DFT results

## monoclinic tantalum antimonide (Ta5Sb) [P2/m]
r²SCAN results
cell volume per atom: 18.4 Å³/atom

## CaPd4Ga6 [P-6m2]
PET-OMat-S (machine-learned potential) results
cell volume per atom: 17.6 Å³/atom

## tetragonal Ir-Sn compound IrSn4 [P4/nbm]
GGA-PBEsol results
cell volume per atom: 22.6 Å³/atom
observed: IrSn4 (I41/acd): volume 22.66 Å³/atom (diffraction)

## tetragonal potassium indium bromide (K4InBr5) [I4/m]
r²SCAN results
cell volume per atom: 36.2 Å³/atom

## orthorhombic cadmium mercury sulfide (Cd3HgS4) [Amm2]
GGA-PBEsol results
cell volume per atom: 26.3 Å³/atom

## HfZrO4 [I41/a]
vdW-DF3-opt1 results
cell volume per atom: 11.0 Å³/atom

## orthorhombic scandium indium manganese selenide (ScInMnSe3) [Cmcm]
GGA-PBEsol results
remark: not the ground state
cell volume per atom: 22.5 Å³/atom

## monoclinic tin tungsten selenide (SnWSe4) [P2/m]
rVV10 results
cell volume per atom: 25.2 Å³/atom

## triclinic LaSeO3F [P-1]
GGA-PBEsol results
cell volume per atom: 19.1 Å³/atom

## tetragonal Mg-Zr compound Mg5Zr4 [I4/mmm]
HSEsol results
cell volume per atom: 22.3 Å³/atom

## monoclinic Zr3Se4Te2 [C2/m]
r²SCAN+D3(BJ) results
cell volume per atom: 27.6 Å³/atom

## monoclinic Ta2Ti3NbW8Cr2 [Pm]
GGA-PBEsol results
cell volume per atom: 15.4 Å³/atom